First-principles data

formula & symmetry & case & method & remark & result & measured \\
\hline
tetragonal indium gallium phosphide In$_3$GaP$_4$ & I$\bar{4}$2m, No. 121 & - & DFT-PBEsol & - & calculated minimum direct energy gap 0.786 eV & In0.75Ga0.25P (P63mc): band gap = 1.6 eV (nanostructure, 10 K, photoluminescence assigned to band-to-band emission) \\
AgInSe2 & P3m1 & (11-20) surface, 6.4 Å film & DFT (r2SCAN) & - & calculated minimum direct energy gap 1.319 eV & bulk AgInSe2 (I-42d): band gap = 1.18 eV \\
tetragonal Na$_2$Se$_4$SiZn & I$\bar{4}$, No. 82 & - & HISS & - & calculated minimum direct energy gap 3.686 eV & - \\
(100)-oriented orthorhombic GaInSSe surface & Pmn2$_1$, No. 31 & 9.7 Å film & hybrid DFT (HSE06) & - & calculated minimum direct energy gap 1.846 eV & - \\
(001)-oriented monoclinic rubidium calcium bromide Rb$_2$CaBr$_4$ surface & C2/m, No. 12 & 8.1 Å film & hybrid DFT (HSE06) & - & calculated minimum direct energy gap 5.030 eV & - \\
BaSrPt & P3m1 & (11-20) surface, 4.4 Å film & rev-vdW-DF2 & doubtful: the gap is so narrow that the bands may be crossed or inverted & calculated minimum direct energy gap 0.221 eV & - \\
(11$\bar{2}$0)-oriented hexagonal AlHPRb surface & P6$_3$mc, No. 186 & 5.9 Å film & WC & - & calculated minimum direct energy gap 1.068 eV & - \\
monoclinic S$_3$TeW$_2$ & P2/m, No. 10 & - & rev-vdW-DF2 & - & calculated minimum direct energy gap 1.230 eV & - \\
(110)-oriented tetragonal AsB$_2$P surface & I$\bar{4}$2d, No. 122 & 6.6 Å film & HISS & - & calculated minimum direct energy gap 2.244 eV & - \\
(100)-oriented orthorhombic Br$_2$CaClK surface & Cmcm, No. 63 & 8.4 Å film & r2SCAN+D3(BJ)-ATM & - & calculated minimum direct energy gap 4.334 eV & - \\
monoclinic tellurium trioxide & C2/m, No. 12 & 2D sheet, 3 layers & HSE06+D3 & - & calculated minimum direct energy gap 4.572 eV; reciprocal of the direction-averaged inverse hole effective mass 4.602 m_0 & - \\
In4NP3 & - & (11-20) film, about 10 Å thick, with Sb for the outermost P & DFT (r2SCAN) & - & calculated minimum direct energy gap 0.865 eV & - \\